We ran r2SCAN+rVV10 on Si2CO2 (P21, No. 4) and found that its calculated density is 2.71 g cm⁻³, its formation energy ΔEcp relative to the most competing phases is 323 meV atom⁻¹ and its cohesive energy of the solid is 6.25 eV atom⁻¹.
We ran DFT-LDA on CoGa2 (P4/mmm, No. 123) and found that its cell volume per atom is 13.4 Å3/atom.
When a (201)-oriented TmFePd6 surface (P4/mmm, No. 123) is calculated with r2SCAN meta-GGA, the E_surf is 1.57 J m-2.
When W2S5 (C2/c, No. 15) is calculated with r2SCAN+rVV10, the net magnetization is 0.00 μ_B/atom.
When Ta2S5 (Pm) is calculated with r2SCAN+rVV10, the site magnetic moment (max.) is 0.33 μ_B, the μ0M is 0.00 T, the Fermi-level spin polarization magnitude is 0.00 % and the ferromagnetic stabilization energy relative to the lowest competing magnetic order is -23 meV per magnetic atom.
When CdTh5Te4 (P4/mmm) is calculated with r2SCAN+rVV10, the cell volume per atom is 28.4 Å3/atom.
We ran r2SCAN meta-GGA on CoZnB (P-1, No. 2) and found that its heat of formation is -0.16 eV atom⁻¹.
We ran r2SCAN meta-GGA on HfZr2O6 (P21/c, No. 14) and found that its net magnetization is 0.00 μ_B/atom.
Experiment gives Li2HfO3 (C2/c) a formation enthalpy of -1774 kJ/mol (monoclinic, 298 K). We ran the RPA on formation and cohesion (on r2SCAN's orbitals) on lithium hafnate (C2/c, No. 15) and found that its RPA formation energy is -3.02 eV atom⁻¹ and its RPA atomization energy per atom is 5.79 eV atom⁻¹.
When the (111) surface of Cd2Ta2O7 (Fd-3m) is calculated with r2SCAN meta-GGA, the E_surf is 1.43 J m-2.
Experimentally, CuMoO4 (P-1) has a volume of 11.13 Å³/atom (diffraction). When copper molybdate (Cmcm, No. 63) is calculated with r2SCAN+U, the cell volume per atom is 12.8 Å3/atom.
We ran r2SCAN meta-GGA on Ti2Mn3Al (P63/mmc, No. 194) and found that its cell volume per atom is 14.6 Å3/atom.
We ran r2SCAN+U on Fe11V8O30 (P-1, No. 2) and found that its heat of formation is -2.02 eV atom⁻¹.
We ran r2SCAN+rVV10 on a (101)-oriented TlSn2Sb surface (Pmmn, No. 59) and found that its E_surf is 0.55 J m-2.
We ran r2SCAN+rVV10 on CsRbPbSn (C2/c) and found that its cell volume per atom is 45.9 Å3/atom.
We ran r2SCAN+rVV10 on AgSbTe (P21/m, No. 11) and found that its calculated density is 6.75 g cm⁻³, its cohesive energy of the solid is 2.83 eV atom⁻¹ and its N(EF) is 0.106 per eV per atom.
We ran r2SCAN meta-GGA on MgScAlSe4 (Imma, No. 74) and found that its incompressibility is 69 GPa.
We ran HSE06 hybrid DFT on K6MgSi8 (I-42m, No. 121) and found that its calculated lowest direct bandgap is 0.70 eV.
When MgZn2GaN3 (R3m, No. 160) is calculated with r2SCAN meta-GGA, the calculated density is 5.69 g cm⁻³, the formation energy ΔEcp relative to the most competing phases is 67 meV atom⁻¹ and the cohesive energy of the solid is 3.50 eV atom⁻¹.
We ran r2SCAN meta-GGA on Sr2SnWO6 (P-3, No. 147) and found that its calculated density is 6.19 g cm⁻³, its formation energy ΔEcp relative to the most competing phases is 88 meV atom⁻¹ and its cohesive energy of the solid is 5.77 eV atom⁻¹.
When a (101)-oriented AgBiS surface (Pnma, No. 62) is calculated with r2SCAN+rVV10, the E_surf is 0.43 J m-2.
We ran r2SCAN meta-GGA on CoAl2 (Fm-3m, No. 225) and found that its net magnetization is 0.00 μ_B/atom.
We ran r2SCAN+U on Cu9Ta10F60 (P-1, No. 2) and found that its cell volume per atom is 14.2 Å3/atom.
We ran HSE06+D3 on Tl6SeS2 (P31m, No. 157) and found that its heat of formation is -0.36 eV atom⁻¹.